## BaNi2PAs [P4mm]
MACE-MPA-0 (machine-learned potential) results
remark: without LO-TO splitting
highest Γ-point phonon frequency: 307 cm^-1

## NiS [Cmc21]
GGA-PBE results
mean atomic volume: 16 Å3/atom
observed: NiS (R3m): volume 13.96 Å³/atom (diffraction)

## YInAl$_2$N$_4$ (yttrium indium aluminum nitride) [Pmmm]
MACE-MPA-0 (machine-learned potential) results
ΔE$_f$: -0.7 eV per atom

## β-PtO$_2$
vdW-DF-cx results
mean atomic volume: 11 Å3/atom